{"formula": "orthorhombic Sc6GaN7", "sg": "Immm, orthorhombic", "case": "(001)-plane biaxial strain: +0.5%", "xc": "PBEsol", "volume [Å³ per atom]": 11.1}
{"formula": "rhombohedral ordered ZnS0.5Se0.5", "sg": "R3m, rhombohedral", "xc": "SevenNet-l3i5+D3(BJ) (machine-learned potential)", "volume [Å³ per atom]": 21.1}
{"formula": "Zn2STe", "sg": "R3m", "xc": "Stillinger-Weber (force field)", "volume [Å³ per atom]": 24.3}
{"formula": "monoclinic ordered NiGe0.25Si0.75", "sg": "Pm, monoclinic", "case": "(001)-plane biaxial strain: +1%", "xc": "PET-OMat-S (machine-learned potential)", "volume [Å³ per atom]": 12.6}
{"formula": "orthorhombic MgSiO3", "sg": "Ibam, orthorhombic", "xc": "SevenNet-l3i5+D3(BJ) (machine-learned potential)", "volume [Å³ per atom]": 14.1, "observed": "MgSiO3 (Pbca): volume = 10.43 Å³/atom (diffraction)"}
{"formula": "rhombohedral B7N4P3", "sg": "R3m, rhombohedral", "case": "(0001)-plane biaxial strain: +0.75%", "xc": "GFN1-xTB (tight binding)", "volume [Å³ per atom]": 8.5}
{"formula": "orthorhombic Nb2CuAl", "sg": "Pmmm, orthorhombic", "case": "(001)-plane biaxial strain: +2%", "xc": "PET-MAD-S 1.6 (machine-learned potential)", "volume [Å³ per atom]": 16.0}
{"formula": "half-Heusler ScNiSb", "sg": "F-43m, cubic", "xc": "LDA", "volume [Å³ per atom]": 17.7}